When CdTi<sub>2</sub>SnO<sub>6</sub> in No. 146 is calculated with DFT-PBEsol, the volume is 12.3 Å³/atom.

Measurements on NbCr2 (Fd-3m) find a volume of 14.13 Å³/atom (diffraction). When C15 NbCr2 in Fd-3m is calculated with DFT-PBEsol, the volume is 13.5 Å³/atom.

When YBiH<sub>2</sub>O<sub>4</sub> in No. 6 is calculated with MACE-MPA-0 (machine-learned potential), the G<sub>VRH</sub> is 39.17 GPa, the Young's modulus (Voigt–Reuss–Hill average) is 102.8 GPa, the Voigt-Reuss-Hill Poisson ratio ν<sub>VRH</sub> is 0.312, the longitudinal sound speed in the polycrystalline material is 4.811 km/s, the polycrystalline shear wave velocity is 2.516 km/s and the Debye temperature from elastic constants is 363.9 K.

When ScGa2Al3N6 in P3m1 is calculated with MACE-MPA-0 (machine-learned potential), the volume is 11.6 Å³/atom.

When AlW in No. 65 is calculated with DFT (LDA) (remark: without LO-TO splitting), the highest optical phonon frequency at Γ is 366 cm^-1.

When In<sub>3</sub>AsSb<sub>2</sub> in No. 8 (Cm-ordered) is calculated with HSEsol (remark: doubtful: it includes the strain energy of another functional's geometry), the configurational energy (Imm2 ordering taken as zero) is -0.002 meV/atom.

We ran WC on TiAlSb<sub>2</sub> in No. 115 and found that its near-Fermi-level density of states (DOS, window half-width ≈ 0.2 eV) is 0.887 states/eV per atom, its ⟨v<sub>F</sub>⟩ is 1.827 10⁵ m/s, its spin polarisation near the Fermi level is 83.59 % and its maximum spin magnetic moment on a single atom is 0.715 Bohr magnetons.

As measured, BiFeO3 (perovskite) has a saturation moment per atom of 0.01 μB (in a saturating field, 5 K, weak ferromagnetism of canted antiferromagnet, epitaxial film, SQUID magnetometry). When BiFeO<sub>3</sub> in No. 161 (+1% equibiaxial strain in (0001)) is calculated with DFT-PBEsol (remark: not the ground state), the net magnetization is 0.65 μB/atom.

We ran DFT-PBE on NiWNb2Mo4 in P4/mmm (+1% biaxial strain in the (001) plane) and found that its calculated band gap E<sub>g</sub> is 0.00 eV.

When Pb2TiBiO6 in Fm-3m is calculated with SevenNet-0 (machine-learned potential), the lowest optical phonon frequency at Γ (imaginary shown as negative) is -176.6 cm^-1.

We ran DFT (LDA) on Ge<sub>4</sub>SnS<sub>3</sub>Te<sub>2</sub> in No. 107 and found that its density ρ is 5.548 g/cm3, its average nearest-neighbor distance is 2.601 Å, its a is 4.001 Å, its lattice parameter c is 28.44 Å and its average distance from the Ge site to its 6 nearest neighbors is 2.834 Å.

We ran DFT (LDA) on KLaTi2O6 in P4/mmm and found that its calculated band gap E<sub>g</sub> is 1.77 eV.

When PbTiCSn in No. 156 is calculated with PET-OMat-S (machine-learned potential), the G<sub>VRH</sub> is 28.46 GPa, the Young's modulus (Voigt–Reuss–Hill average) is 74.48 GPa, the elastic stiffness coefficient c<sub>11</sub> is 107.5 GPa, the elastic stiffness coefficient c<sub>12</sub> is 43.60 GPa, the elastic stiffness coefficient c<sub>13</sub> is 39.95 GPa and the elastic stiffness coefficient c<sub>33</sub> is 121.8 GPa.

When Sr<sub>3</sub>MnAlO<sub>6</sub> in No. 15 is calculated with PBE+U, the maximum spin magnetic moment on a single atom is 3.790 Bohr magnetons.

When Zr<sub>2</sub>CN in No. 6 is calculated with DFT (LDA), the volume is 12.0 Å³/atom.

We ran DFT-PBEsol on MoRe6Co in P-6m2 and found that its a is 5.448 Å, its lattice parameter c is 4.401 Å, its density ρ is 18.67 g/cm3 and its average nearest-neighbor distance is 2.678 Å.